When baddeleyite-type hafnium oxide(001) (7.9 Å thick layer) is calculated with DFT-r2SCAN, the computed bandgap energy is 4.73 eV. As measured, bulk HfO2 (P21/c) has a band gap of 5.9 eV.